Calculations on Ag3InP2O8 in C2/m, No. 12 with HSE06 yield a volume of 12.8 Å³/atom. With optPBE-vdW, we obtain for the Mg-Y compound Mg2Y3 in P4/mmm, No. 123 (pressure: 6 GPa) a volume of 25.2 Å³/atom. Calculations on the Cr-Fe-Co-Al compound CrFeCo4Al2 in R-3m, No. 166 with MACE-MPA-0 (machine-learned potential) yield a volume of 11.6 Å³/atom. Calculations on AuCl3 in P21/c (-0.5% uniaxial strain along [100]) with rev-vdW-DF2 yield a volume of 26.3 Å³/atom. Experimentally, unstrained AuCl3 (P21/c) has a volume of 26.81 Å³/atom (diffraction). Calculations on the Pd-Ni compound Pd2Ni13 in P-1, No. 2 with PBEsol yield a volume of 11.0 Å³/atom. Calculations on La2NiCu in Amm2 with r²SCAN yield a volume of 24.1 Å³/atom. With HSE06, we obtain for Ag2B2S3Se in P1, No. 1 (P1-type order, 42% pairs of dissimilar atoms) a volume of 16.8 Å³/atom. With PBEsol, we obtain for lithium manganese chloride (Li2MnCl4) in I-42m, No. 121 (ferromagnetic alignment) a volume of 23.4 Å³/atom. Calculations on C10F8N2 in P21/c with rVV10 yield a volume of 12.8 Å³/atom. With PET-OMAD-S (machine-learned potential), we obtain for Sr2Pt3LiAs4 in P-4m2 a volume of 19.6 Å³/atom. Calculations on C14H8N2Se3 in Pca21, No. 29 (pressure: 2 GPa) with PET-OMat-S+D3(BJ) (machine-learned potential) yield a volume of 10.9 Å³/atom. Experiment gives C14H8N2Se3 (Pca21) at ambient pressure a volume of 12.67 Å³/atom (296 K, diffraction). Calculations on lithium vanadium oxide (Li3VO4) in I-42m, No. 121 with r²SCAN yield a volume of 10.5 Å³/atom. Experimentally, Li3VO4 (Pmn21) has a volume of 10.65 Å³/atom (diffraction).